First-principles data

## rock salt europium(II) oxide
PET-OMat-S (machine-learned potential) results
volume per atom: 16.4 Å3/atom
experimental value: volume = 17.01 Å³/atom (diffraction)

## HfNiSi2(100) (space group Pmn2_1, orthorhombic), 7.7-Å-thick slab
GGA-PBEsol results
E_surf: 1.60 J m-2

## Y2C electride (space group R-3m), (11-20) surface, 7.1 Å film
r²SCAN results
DOS within ~0.2 eV of E_F: 0.710 states/eV per atom

## ordered Sn0.5Ge0.5O2 (space group P2_12_12, orthorhombic)
GGA-PBE results
enthalpy of formation: -1.56 eV atom⁻¹

## CoNiSbI(11-20) (space group P3m1, trigonal), 5.9-Å-thick slab
GGA-PBE results
remark: doubtful: it includes the strain energy of another functional's geometry
E_surf: 0.54 J m-2

## cadmoselite (cadmium selenide)
GGA-PBE results
computed band gap E_g: 0.55 eV
experimental value: band gap = 1.8 eV (0 K)

## beta-ruthenium tetraphosphide, V_P[0] (site 6 of 6), 30-atom simulation cell
GGA-PBE results
remark: doubtful
net spin magnetisation per cell: 0.326 μ_B
largest local magnetic moment (spin contribution): 0.066 μ_B

## LiAg3Cl4(100) (space group C2/m, monoclinic), 19.1-Å-thick slab
GGA-PBE results
electron affinity (EA): 4.43 eV

## ordered Si0.5Sn0.5 (space group P3m1, trigonal), Mg_Sn (site 4 of 6), 1/18 substitution
r²SCAN+D3(BJ) results
remark: doubtful: it includes the strain energy of another functional's geometry
ΔE_sub: 1.06 eV

## ordered Sr0.75Ca0.25 (space group P6_3/mmc, hexagonal)
r²SCAN results
remark: doubtful
DOS within ~0.4 eV of E_F: 1.298 states/eV per atom

## ordered In0.5AlGa0.5O3 (space group R3, rhombohedral)
GGA-PBE results
enthalpy of formation: -2.27 eV atom⁻¹

## ordered Ge0.5Si0.5O2(001) (space group P2_1/c, monoclinic), 9.4-Å-thick slab
PBE+D3(BJ) results
computed E_g^dir: 2.664 eV

## C11b Cr2Al (space group I4/mmm), (100) surface, 8.9 Å film
LDA results
remark: doubtful
computed band gap E_g: 0.00 eV

## NiZnInSb(11-20) (space group P3m1, trigonal), 6.4-Å-thick slab
LDA results
DOS within ~0.2 eV of E_F: 0.686 states/eV per atom

## alpha-tantalum hemicarbide, P_C, 1/9 substitution
GGA-PBE results
DOS within ~0.4 eV of E_F: 0.320 states/eV per atom

## K4HfCS6 (space group Imm2), (010) surface, 11.3 Å film
r²SCAN results
computed band gap E_g: 2.07 eV

## ordered Mg0.5Hg0.5S (space group R3m, rhombohedral), V_Hg[0], 28-atom host supercell, chemical potentials taken from the elemental phases
MACE-MPA-0 (machine-learned potential) results
E_form: 2.10 eV

## BiSbTe2Se, isolated sheet
GGA-PBE results
remark: doubtful
valence band maximum below the vacuum level: 5.20 eV

## tetragonal diiron arsenide(100) (space group P4/nmm, tetragonal), 9.2-Å-thick slab
GGA-PBEsol results
work function φ: 4.64 eV

## Na3As-type lithium phosphide, Sn_P, doped at 1 in 18, biaxially strained by +2% in the (0001) plane
AM05 results
remark: doubtful: it includes the strain energy of another functional's geometry
ΔE_sub: 2.23 eV

## O3-NaScO2 (space group R-3m, rhombohedral), Hf_Sc, 1/7 substitution
GGA-PBEsol results
computed largest spacing between adjacent energy levels near the Fermi level: 4.041 eV
computed ε(lowest unoccupied) − ε(highest occupied): 0.000 eV

## Mg (magnesium metal) (space group Fm-3m, cubic), N_i[0], 27-atom host supercell, chemical potentials taken from the elemental phases
GGA-PBE results
remark: doubtful: it includes the strain energy of another functional's geometry
E_form: -1.49 eV

## CuInSe2 (copper indium diselenide) (space group Pmn2_1, orthorhombic), (100) facet, 8.3-Å-thick slab
PBE+D3 results
electron affinity (EA): 4.28 eV
experimental value: CuInSe2 (I-42d): electron affinity = 4.6 eV

## Hg2ZnTe3, (010) thin film, roughly 13 Å in thickness, a {110} face of the cubic parent, outermost tellurium substituted with sulfur
HSE06@PBE results
computed band gap E_g: 0.92 eV

## Hf2Ni3Si4 (space group Cmce)
r²SCAN results
computed band gap E_g: 0.00 eV

## SrMn2P2(11-20) (space group P-3m1, trigonal), 7.5-Å-thick slab
r²SCAN results
net magnetization: 1.26 Bohr magnetons per atom

## Ga2AlP2As(11-20) (space group P3m1, trigonal), 7.9-Å-thick slab
LDA results
remark: doubtful: it includes the strain energy of another functional's geometry
E_surf: 0.93 J m-2

## ordered LaNi2Si0.5Ge1.5 (space group Amm2, orthorhombic)
LAK results
computed band gap E_g: 0.00 eV

## NiS2O8 (space group R3, rhombohedral), Cl_O (site 4 of 8), 1/24 substitution
r²SCAN results
remark: doubtful: it includes the strain energy of another functional's geometry
ΔE_sub: 0.15 eV

## TiW (space group P21/m)
GGA-PBE results
minimum nearest-neighbour distance: 2.703 angstrom

## Ca3NbO4 (space group Pm-3m, cubic), Lu_Ca, 1/12 substitution
GGA-PBEsol results
DOS within ~0.4 eV of E_F: 0.390 states/eV per atom

## CuAl3 (space group R-3m), (11-20) surface, 4.3 Å film
GGA-PBEsol results
DOS within ~0.2 eV of E_F: 0.419 states/eV per atom